First-principles data

crystal & symmetry & system & measured & functional & remark & cell volume per atom [Å³ per atom] \\
\hline
Sc2GeSe & C2/c & - & - & GGA-PBEsol & - & 20.1 \\
Rb4Al5In intermetallic & Imm2 & - & - & r2SCAN meta-GGA & - & 33.2 \\
Au6In5Bi & R32 & +3% uniaxial strain along [1-100] & - & GGA-PBEsol & - & 22.5 \\
Zn6S5Te & R3 & - & - & PET-OMat-S (machine-learned potential) & - & 21.6 \\
Cs2KSbF6 & Fm-3m & - & - & PET-OMat-S (machine-learned potential) & - & 22.4 \\
HfZr2Zn3 intermetallic & I4/mmm & I4/mmm order with 67% unlike pairs & - & GGA-PBEsol & - & 17.6 \\
Pt3Ir2Co5 intermetallic & P3m1 & - & - & r2SCAN meta-GGA & - & 13.2 \\
LaPdAl5 intermetallic & P4/mmm & - & - & LDA+U & - & 18.9 \\
FeNi9Zn2 & P4/mmm & at 5 GPa & - & PET-OMat-S (machine-learned potential) & - & 10.9 \\
Co4Mo3 intermetallic & I4/mmm & - & - & EAM (force field) & doubtful: it relaxed to a cell whose proportions differ from the given one's by over 8% & 13.4 \\
LiSbS & P21/m & - & - & rev-vdW-DF2 & - & 23.1 \\
PtNb2S6 (platinum niobium sulfide) & C2/m & -1.2% biaxial strain in the (001) plane & - & rev-vdW-DF2 & - & 18.8 \\
Rb2Cu2STe & Amm2 & -1.5% uniaxial strain along [010] & - & r2SCAN meta-GGA & - & 34.1 \\
InGaAl8As4P6 & Pm & +1.5% biaxial strain in the (001) plane & - & PET-OMAD-S (machine-learned potential) & - & 22.3 \\
MoPtSe3Te & Cm & at 1.5 GPa & - & rev-vdW-DF2 & - & 21.4 \\
rhombohedral BiFeO3 & R3c & - & volume 12.40 Å³/atom (10 K, diffraction) & HSE06 hybrid DFT & - & 12.6 \\
BaZnAsF & P4/nmm & - & - & MS0 & - & 21.4 \\
Ir3Pb4 intermetallic & R-3m & - & - & r2SCAN meta-GGA & - & 22.6 \\
CuCo2Sn2 & Pmma & +0.8% biaxial strain in the (100) plane & - & PET-OMat-S (machine-learned potential) & - & 15.7 \\
C6Cl2N4S2 & P21/c & at 6 GPa & - & r2SCAN+D3(BJ) & - & 12.5 \\
Cu3SbTe4 & I-42m & - & - & PET-MAD-S 1.6 (machine-learned potential) & - & 28.0 \\
pyrochlore calcium pyrotantalate & - & -1.6% uniaxial strain along [111] & unstrained Ca2Ta2O7 (Fd-3m): volume 12.67 Å³/atom (diffraction) & PET-MAD-S 1.6 (machine-learned potential) & - & 12.7 \\
Hf4NbS8Te2 & P3m1 & +1% uniaxial strain along [11-20] & - & rVV10 & - & 23.9 \\
zinc monoselenide & I-43m & - & ZnSe (F-43m): volume 22.76 Å³/atom (diffraction) & r2SCAN meta-GGA & - & 28.9 \\
Au3Zn8 & C2/m & - & - & HSE06 hybrid DFT & - & 15.2 \\
TiVMo2O6 & R3 & - & - & r2SCAN meta-GGA & - & 10.5 \\
AlCo2Cu4 intermetallic & P1 & - & - & r2SCAN meta-GGA & - & 11.6 \\
VMnFeIn intermetallic & F-43m & - & - & DFT-LDA & - & 12.6 \\
LaScP2 (lanthanum scandium phosphide) & R-3m & - & - & PET-OMat-S (machine-learned potential) & - & 23.0 \\
Zr2Pt2Te3Se5 & Pm & +0.8% uniaxial strain along [010] & - & rev-vdW-DF2 & - & 25.1 \\
SrCoNiP2 (strontium cobalt nickel phosphide) & F222 & F222 order & - & GGA-PBEsol & - & 16.1 \\
Au4Hg3 & Immm & - & - & GGA-PBEsol & - & 18.5 \\